Calculated properties

Calculations on the (11-20) facet of InGaMgO4 (No. 160) (6.8 Å thick film) with MACE-MPA-0 (machine-learned potential) yield a surface energy γ of 1.05 J/m^2.
Calculations on NaLiCr2F8 (No. 71) with MACE-MPA-0+D3(BJ) (machine-learned potential) yield a bulk modulus of 49 GPa.
With SevenNet-l3i5 (machine-learned potential), we obtain for FeCoP (No. 62) a V/N of 10.8 Å³/atom.
With HSE06, we obtain for the (010) surface of Mg2STe (Cm) (6.5 Å film) a theoretical E_g (direct) of 3.253 eV.
With PBEsol, we obtain for Ga substituting for Sn in SnSi3C2Ge2 (R3m) (1 in 4) an energy of substitution of -0.78 eV.
With PBEsol, we obtain for a neutral Co-on-Si antisite in fluorite-type CoSi2 (Fm-3m) (24-atom cell) a DOS within ~0.4 eV of E_F of 0.413 states/eV per atom, a spin polarisation in the vicinity of the Fermi level of -0.58 %, a cell spin magnetic moment of 0.556 μB and a largest local magnetic moment (spin contribution) of 0.457 μB.
With PBEsol, we obtain for hexagonal cadmium telluride a lattice parameter a of 4.591 Å, a lattice parameter c of 7.529 Å, a crystal density of 5.799 g/cm3, an average nearest-neighbour interatomic distance of 2.815 Å and an average distance between Te and its 4 nearest neighbours of 2.816 Å. As measured, CdTe (P63mc) has a = 4.57, c = 7.47 Å and a density of 5.9 g/cm³ (wurtzite, 300 K).
With PBEsol, we obtain for galena (lead sulfide) (No. 225) a V/N of 25.7 Å³/atom. When it is measured, the volume is 25.98 Å³/atom (200 K, diffraction).
Calculations on the (111) facet of vacancy-ordered double perovskite rubidium hexachlorostannate (No. 225) (17.5 Å thick film) with r2SCAN yield an ionization potential (IP) of 7.21 eV.
Calculations on the (100) facet of Li3In (No. 139) (6.3 Å thick film) with PBE yield a work function φ of 3.31 eV.
Calculations on the (110) facet of CsCl-type cesium hydride (8.2 Å thick film) with PET-OMat-S (machine-learned potential) yield a surface energy γ of 0.14 J/m^2.
With LDA, we obtain for an ultrathin sheet of GeSb2Se4 (No. 160) (layer count 1) (remark: doubtful) an ionization potential (IP) of 5.75 eV.